WTe2, Nb substituting for W in a sheet, 12.5% Nb / PBEsol / height between the outermost atoms 4.202 Å / mean distance from the doped site to its 8 nearest neighbours 2.815 Å / change in area per atom -0.038 %
MoS2, two-dimensional (2D) nanosheet / PBE / mean in-plane Young's modulus of the sheet 123.8 N/m
eta2-AlCu (space group C2/m), Ag substituting for Cu (site 3 of 3), 1 in 15 / r2SCAN / density of states within about 0.4 eV of the Fermi level 0.178 states/eV per atom
W2MoSiGe5 (space group C2) / PW91 / formation energy 0.0 eV/atom
orthorhombic MoS4Ta (space group Pmmn) / r2SCAN+rVV10 / volume 19 Å³/atom
hexagonal CaMg14Nb (space group P-6m2), neutral native Ca interstitial (Ca_{i}), 48 atoms per supercell / r2SCAN / density of states within about 0.4 eV of the Fermi level 0.539 states/eV per atom
alpha-cristobalite-like CO2, (100) slab, film 4.1 angstroms in thickness / LDA / calculated band gap 4.7 eV
orthorhombic ordered Zr0.5Ti0.5Si2 (space group Amm2), neutral Si vacancy (VSi) (site 4 of 4), 54 atoms per supercell / r2SCAN / density of states within about 0.4 eV of the Fermi level 0.254 states/eV per atom
monoclinic Al3As2Bi3In3P (space group Cm) / PBE / shear modulus (Hill average) 23.10 GPa / Young's modulus (Hill average) 58.96 GPa / highest zone-centre vibration of the computed cell 379.3 cm⁻¹ / energy of mixing from InAlAsBi and InAlPBi in the R3m structure -0.267 meV/atom / Poisson's ratio (Hill average) 0.276 / longitudinal speed of sound in a polycrystal 3.669 km/s
MnNiCl4, sheet / revPBE / largest spin moment on one atom 4.650 μB
tetragonal HfO2, substitutional Sn impurity at the Hf site (SnHf), 1-in-8 replacement / PET-OMat-S (machine-learned potential) / substitution energy 6.1 eV
rhombohedral BiSbSeTe2 (space group R3m), two-dimensional (2D) nanosheet, 3-layer slab / PET-OMat-S+D3(BJ) (machine-learned potential) / cleavage energy 0.4 J/m2
rhombohedral AlGaO3 (space group R3c), (11-20) slab, film 4.9 angstroms in thickness / LDA / ionization energy 7.1 eV
orthorhombic HfO4Si (space group Cmmm), (010) slab, film 13.0 angstroms in thickness / LDA / ionization energy 7.5 eV
hexagonal CaGa2P2 (space group P6_3/mmc), (11-20) slab, film 7.7 angstroms in thickness / PBE / mean distance to the nearest neighbour 2.433 Å / distance between the film's outermost nuclei 5.976 Å / shortest distance between two atoms 2.285 Å
NbTa2TiO8 (space group P-1) / PBEsol / calculated band gap 0.0 eV
In4P2AsSb (space group Pmm2), neutral As-on-P antisite, 32-atom cell, from the pure elements / PBEsol / formation energy 0.0 eV
trigonal AuCu3Sn4 (space group P-3m1), (10-10) slab, film 10.8 angstroms in thickness / r2SCAN / surface energy 0.8 J/m2
rhombohedral ordered AlP0.75As0.25 (space group R3m) / PBEsol / volume 21 Å³/atom
orthorhombic O5Ta2 (space group Cmmm), (010) slab, film 19.4 angstroms in thickness / PBE0@PBE / electron affinity 3.7 eV; vs measured: O5Ta2 (phase not stated): electron affinity = 3.3 eV
rhombohedral Al5Mo (space group R-3c) / PBE / lattice constant a 4.950 Å / lattice constant c 26.31 Å; vs measured: a = 4.951, c = 26.23 Å (diffraction)
beta-NaFeO2-type GeN2Zn, (100) slab, film 13.6 angstroms in thickness / PBEsol / mean distance to the nearest neighbour 1.860 Å / distance between the film's outermost nuclei 12.06 Å / shortest distance between two atoms 1.754 Å
monoclinic ordered Ge0.75Si0.25 (space group C2/m), (100) slab, 13.0 Å slab, dangling bonds saturated with H / PBEsol / ionization energy 4.5 eV
trigonal ordered Ga0.25Al0.75As (space group P-3m1), substitutional Ge impurity at the Al site (GeAl) (site 2 of 2), 1-in-12 replacement / LDA (remark: doubtful: it includes the strain energy of another functional's geometry) / substitution energy 1.0 eV
GeSb2STe3 (space group R3m), sheet, 1 layer / LAK (remark: doubtful: it includes the strain energy of another functional's geometry) / formation energy 0.0 eV/atom
trigonal MoSe3TeW (space group P3m1), neutral Li at an interstitial site (Li_{i}), 24-atom simulation cell, with respect to the elemental phases / rev-vdW-DF2 / formation energy 0.0 eV
Si3GeSn2 (space group P3m1) / MACE-MPA-0 (machine-learned potential) / volume 26 Å³/atom
monoclinic Hg2Te3Zn (space group C2), neutral Zn on the Te site (ZnTe) (2-fold site), 24-atom simulation cell, with respect to the elemental phases / r2SCAN / formation energy 1.4 eV
rhombohedral ordered CdS0.2Te0.8 (space group R3m), (11-20) slab, film 8.9 angstroms in thickness / PET-OMAD-S (machine-learned potential) / surface energy 0.2 J/m2
HfPtS6Zr, two-dimensional (2D) nanosheet / HSE06@PBE / electron affinity 4.7 eV
rhombohedral GaMgO4Sc (space group R3m), (11-20) slab, film 6.6 angstroms in thickness / LDA / ionization energy 6.2 eV
diamond-cubic Ge (space group Fd-3m) / LDA / longitudinal speed of sound in a polycrystal 5.127 km/s / transverse speed of sound in a polycrystal 3.144 km/s / elastic Debye temperature 369.5 K; vs measured: longitudinal speed of sound = 5.41 km/s, transverse speed of sound = 3.18 km/s (298 K, quasi-isotropic), Debye temperature = 374 K (compiled low-temperature limit)